Simulation summary

| Formula | Case | Method | Gibbs free energy relative to the stable Pourbaix phases at 1.6 V and pH 7 [eV atom⁻¹] | Proportion of atoms other than O and H forming aqueous or gaseous species at 1.6 V and pH 7 [%] | Volume of O-bearing solid corrosion products normalized to the volume of material consumed (pH 7, 1.6 V) |
|---|---|---|---|---|---|
| orthorhombic barium metaplumbate | pH: 7 | a Pourbaix diagram (r²SCAN, with tabulated energies of ions and oxides) | 0.25 | 50 | 0.5 |